CuGaAsCl (Cc) by MACE-MPA-0 (machine-learned potential) → volume 24.0 Å³/atom
NaRbS (P4/nmm, no. 129) by RPBE → volume 30.7 Å³/atom; vs measured: volume = 27.78 Å³/atom (diffraction)
Co7Cu (C2/m, no. 12), uniaxially strained by +1% along [001] by MACE-MPA-0 (machine-learned potential) → volume 11.1 Å³/atom
AgCo (Pm-3m, no. 221) by DFT (PBEsol) → volume 13.7 Å³/atom
ilmenite-type sodium niobium oxide by SevenNet-l3i5 (machine-learned potential) → volume 13.5 Å³/atom; vs measured: volume = 12.83 Å³/atom (diffraction)
Ag3CoIn2O6 (C2/m, no. 12) by DFT (PBEsol) → volume 13.2 Å³/atom
AlGa2Sb3 (P3m1, no. 156) by DFT (PBEsol) → volume 28.7 Å³/atom
Sn2SSe3 (P3m1), at 1.5 GPa by PBE+D3(BJ) → volume 23.7 Å³/atom
Ta2O5 (Pmmn), -0.75% uniaxial strain along [010] by r2SCAN meta-GGA → volume 13.8 Å³/atom; vs measured: unstrained Ta2O5 (Pmmm): volume = 12.73 Å³/atom (diffraction)
K2Co2P2O9 (P-1) by PBE+U → volume 16.8 Å³/atom
InSe (R3m), at 1.5 GPa by optB86b-vdW → volume 28.3 Å³/atom
Co4GeSi3 (R3, no. 146), at 16 gigapascals by SevenNet-0 (machine-learned potential) → volume 10.5 Å³/atom
CrB-type vanadium monoboride (Cmcm, no. 63) by DFT (PBE) → volume 9.1 Å³/atom; vs measured: volume = 9.43 Å³/atom (diffraction)
CMg2Mn6N (P4/mmm, no. 123) by PET-OMat-S (machine-learned potential) → volume 11.7 Å³/atom
HgOsTaZn (P4mm, no. 99), at 8 gigapascals by PET-OMAD-S (machine-learned potential) → volume 15.4 Å³/atom
MgO8W2Zn (P2, no. 3) by r2SCAN+rVV10 → volume 10.9 Å³/atom
ReW7 (P-4m2, no. 115) by GFN1-xTB (tight binding) → volume 17.5 Å³/atom
Se3SnTe5W3 (Pm, no. 6) by PBE+D3(BJ) → volume 24.0 Å³/atom
Cd6As3Bi (R-3m) by DFT-LDA → volume 25.2 Å³/atom
MnFeCoNi (Amm2) by DFT (PBE) → volume 11.9 Å³/atom
PtGe2 (platinum digermanide) (Pnnm, no. 58), ε_biax = +1% in the (001) plane by DFT (PBEsol) → volume 17.5 Å³/atom; vs measured: unstrained PtGe2 (Pnnm): volume = 17.39 Å³/atom (diffraction)
Sb2S3 (antimony(III) sulfide) (R-3m, no. 166), ε_biax = -0.75% in the (0001) plane by PBE+D3(BJ) → volume 23.4 Å³/atom; vs measured: unstrained Sb2S3 (Pnma): volume = 24.25 Å³/atom (diffraction)
Al (aluminum) (Fm-3m, no. 225), at 8 gigapascals by DFT (PBEsol) → volume 14.9 Å³/atom; vs measured: Al (Fm-3m) at ambient pressure: volume = 16.41 Å³/atom (diffraction)
B2NP (R3m, no. 160) by PET-MAD-S 1.6 (machine-learned potential) → volume 8.8 Å³/atom
GeSe4Te (Cmmm, no. 65), at 6 gigapascals by DFT (PBEsol) → volume 24.0 Å³/atom
Ni3PdSi4 (Pm, no. 6), ε_biax = +1% in the (100) plane by PET-OMat-S (machine-learned potential) → volume 13.0 Å³/atom
MgPbSe2 (P3m1, no. 156), at 2 gigapascals by LAK → volume 31.5 Å³/atom
GePdPtSi (Pm, no. 6), ε_biax = +2% in the (010) plane by PET-OMAD-S (machine-learned potential) → volume 15.5 Å³/atom
rock-salt calcium selenide (Fm-3m, no. 225) by DFT (PBE) → volume 26.5 Å³/atom
LiOsO3 (lithium osmate) (R-3c, no. 167) by DFT (PBEsol) → volume 9.7 Å³/atom
MgO3Ru (R-3, no. 148) by MACE-MPA-0 (machine-learned potential) (remark: doubtful: it relaxed to a cell whose proportions differ from the given one's by over 8%) → volume 10.8 Å³/atom
Cd2SeTe (R3m, no. 160) by WC → volume 31.3 Å³/atom